Calculated properties

K$_5$H$_4$Cl (space group Immm) by DFT (r2SCAN) => m$_e$* 0.63 m0
sodium iron sulfide NaFeS$_3$ (space group R-3), -2% biaxial strain in the (0001) plane by PET-MAD-S 1.6 (machine-learned potential) (remark: doubtful: it relaxed to a cell whose proportions differ from the given one's by over 8%) => mean atomic volume 19 Å³ per atom
BaAu$_3$ intermetallic (space group R-3m) by r2SCAN+SOC => E$_{form}$ -0.6 eV/atom
1T-HfSe$_2$ (space group P-3m1) by r2SCAN+D3(BJ) (remark: doubtful: two programs disagree under rev-vdW-DF2) => computed band gap 0.8 eV [experiment: band gap = 1.1 eV]
ordered Si$_{0.5}$Sn$_{0.5}$ (space group R-3m), +0.5% uniaxial strain along [0001] by DFT-PBEsol => computed band gap 0.0 eV
cesium chloride CsCl$_2$ (space group C2/m), on the lattice of CsBr2 by DFT-PBEsol => softest optical mode frequency at q = 0 (negative if unstable) 21.80 cm^-1, mean high-frequency relative permittivity 2.791, static refractive index n(0) averaged over directions 1.671
niobium carbide Nb$_2$C (space group P-3m1) by DFT-PBEsol => softest optical mode frequency at q = 0 (negative if unstable) 155.1 cm^-1
wurtz-stannite Cu$_2$ZnSiS$_4$, +0.75% uniaxial strain along [001] by AM05 => computed band gap 1.6 eV [experiment: unstrained Cu2ZnSiS4 (orthorhombic, wurtzite-derived, Pmn21): band gap = 3.04 eV]
bismuth antimonide BiSb$_7$ (space group R3m) by DFT (LDA) => mean atomic volume 30 Å³ per atom
ordered Hf$_{0.5}$Ti$_{0.5}$O$_3$ (space group Pm) by rVV10 (remark: without LO-TO splitting) => maximum zone-center phonon frequency (no LO-TO splitting) 918 cm^-1
FeAgNi intermetallic (space group I4mm) by DFT-PBEsol => mean density of states in a window of roughly ±0.2 eV centred on E$_F$ 0.968 states/eV per atom, average Fermi velocity 3.038 10⁵ m/s, spin polarization P close to the Fermi level -67.40 %, modulus of rigidity (Hill average) 60.60 GPa, isotropic Young's modulus in the Voigt–Reuss–Hill (VRH) scheme 161.7 GPa, elastic stiffness constant C$_{11}$ 253.0 GPa
ordered Hg$_{0.25}$Mg$_{0.75}$S$_{0.5}$Se$_{0.5}$ (space group Pmm2) by PET-OMat-S (machine-learned potential) => E$_{form}$ -1.0 eV/atom